DFT results

[r2SCAN meta-GGA] HfSnGe4Si2O16 (Cm), -2% biaxial strain in the (100) plane: volume = 9 Å³ per atom
[DFT (PBE)] Mg2SnGeO6 (#146), -1% uniaxial strain along [11-20]: volume = 11 Å³ per atom
[HSE06 hybrid DFT] InGaPAs (R3m), +1% biaxial strain in the (0001) plane: calculated bandgap energy = 0.7 eV
[PBEsol+U] CuSbF4 (#166): me* = 1.22 m_0
[PET-OMat-S (machine-learned potential)] TaNbN2 (#25): volume = 11 Å³ per atom
[HSE06@PBE] Ga6Al2TeSe7 (P3m1): calculated bandgap energy = 1.2 eV
[DFT (PBE)] CsAuSe (#63) (remark: doubtful: it includes the strain energy of another functional's geometry): E_form = -0.8 eV atom⁻¹
[DFT (PBEsol)] Rb2CoSe2 (#72), on the lattice of Cs2CoSe2: net magnetization = 0.6 μ_B/atom
[DFT (PBEsol)] CdMnO2 (#156): volume = 15 Å³ per atom
[MACE-MPA-0 (machine-learned potential)] Sc2AlN3 (#164): Hill-averaged shear modulus GH = 142.6 GPa, aggregate Young's modulus Y (VRH) = 350.1 GPa, elastic stiffness coefficient c11 = 421.9 GPa, elastic stiffness coefficient c12 = 131.4 GPa, elastic stiffness coefficient c13 = 86.75 GPa, elastic stiffness coefficient c33 = 471.2 GPa
[DFT-LDA] Fe2PtPd (#65), on the lattice of Fe2PtNi: net magnetization = 1.5 μ_B/atom
[DFT-LDA] YScAl2N4 (#25), -4.5% uniaxial strain along [100], other dimensions held: hole effective mass mh* harmonically averaged over directions = 0.421 m_0, strain energy per atom = 35.33 meV atom⁻¹, uniaxial tensile stress (negative in compression) = -25.02 GPa
[DFT-LDA] ZrTiS4 (#164): volume = 19 Å³ per atom
[MACE-MPA-0 (machine-learned potential)] PbHgSSe (#123): elastic stiffness coefficient c44 = 14.88 GPa, νH = 0.304, aggregate compressional wave velocity VP = 2.900 km s⁻¹, shear sound speed (polycrystalline) = 1.538 km s⁻¹, Debye temperature from elastic constants = 172.5 K
[DFT (PBEsol)] Co3Cu3Sn2 (#25), -1.5% uniaxial strain along [010]: density of states within about 0.2 eV of the Fermi energy = 0.921 states/eV per atom, spin polarization around the Fermi energy = -42.85 %, highest spin moment of any atom = 0.933 μ_B, strain energy per atom = 1.585 meV atom⁻¹, uniaxial tensile stress (negative in compression) = -2.413 GPa
[DFT (PBEsol)] PbGe9 (#160): density of states within about 0.2 eV of the Fermi energy = 0.090 states/eV per atom
[r2SCAN meta-GGA] Ti4Nb2C3N3 (#6), +1.6% biaxial strain in the (001) plane: density of states within about 0.4 eV of the Fermi energy = 0.322 states/eV per atom, strain energy per atom = 8.649 meV atom⁻¹, direction-averaged in-plane stress σip (positive for tension) = 8.488 GPa
[GW (G0W0@LDA)] rutile-type calcium bromide: calculated minimum direct band gap = 6.703 eV
[WC] HfSnO4 (#65), at 5 GPa: calculated minimum direct band gap = 2.478 eV
[DFT (PBEsol)] Co2Pd (#164), -3% biaxial strain in the (0001) plane, other dimensions held: mean nearest-neighbour distance = 2.415 angstrom, shortest center-to-vertex distance in the Pd coordination polyhedron = 2.510 angstrom, distance from Pd to its farthest first-shell neighbor = 2.606 angstrom
[DFT (PBE)] TaNb3C4 (#25), on the lattice of TaNb3N4: density of states within about 0.4 eV of the Fermi energy = 0.262 states/eV per atom
[PBE+D3(BJ)] Ca3BiTaO7 (I4mm): lattice constant a = 3.861 angstrom, unit-cell edge length c = 26.02 angstrom, calculated density = 5.327 g/cm3, mean nearest-neighbour distance = 2.102 angstrom, shortest center-to-vertex distance in the Ta coordination polyhedron = 1.926 angstrom, distance from Ta to its farthest first-shell neighbor = 2.079 angstrom
[Stillinger-Weber (force field)] Cd4HgTe5 (#156): bulk modulus B = 43 GPa
[rev-vdW-DF2] alpha-selenium monobromide, at 2 GPa: volume = 26 Å³ per atom; vs expt.: SeBr (Aea2) at ambient pressure: volume = 31.48 Å³/atom (diffraction)
[rev-vdW-DF2] NbWSn2S8 (#156), at 6 GPa: lattice constant a = 3.355 angstrom, unit-cell edge length c = 22.69 angstrom, calculated density = 5.787 g/cm3, mean nearest-neighbour distance = 2.501 angstrom, d_avg (S site to first-shell neighbours) = 2.620 angstrom
[DFT (PBEsol)] Cr4MnFeB4 (P4/m), +1.5% uniaxial strain along [001], other dimensions held: mean nearest-neighbour distance = 2.028 angstrom, shortest center-to-vertex distance in the B coordination polyhedron = 1.806 angstrom, distance from B to its farthest first-shell neighbor = 1.806 angstrom
[PET-OMat-S (machine-learned potential)] SrIn2Ag (#123), -1.5% uniaxial strain along [100] (remark: without LO-TO splitting): highest-frequency Γ mode without LO–TO splitting = 127 1/cm
[DFT (PBE)] HfZr3O8 (#47), at 6 GPa: volume = 11 Å³ per atom
[r2SCAN meta-GGA] Hf3Ni2Si3 (#63), +0.5% biaxial strain in the (001) plane: volume = 15 Å³ per atom; vs expt.: unstrained Hf3Ni2Si3 (Cmcm): volume = 15.35 Å³/atom (diffraction)
[RPBE] NiAs-type molybdenum mononitride, +4.5% uniaxial strain along [11-20]: density of states within about 0.2 eV of the Fermi energy = 0.489 states/eV per atom, ⟨vF⟩ = 6.586 10⁵ m/s
[r2SCAN meta-GGA] MgHgS2 (#160): E_form = -0.9 eV atom⁻¹
[DFT (PBE)] hexagonal close-packed iridium: density of states within about 0.2 eV of the Fermi energy = 1.215 states/eV per atom, ⟨vF⟩ = 5.163 10⁵ m/s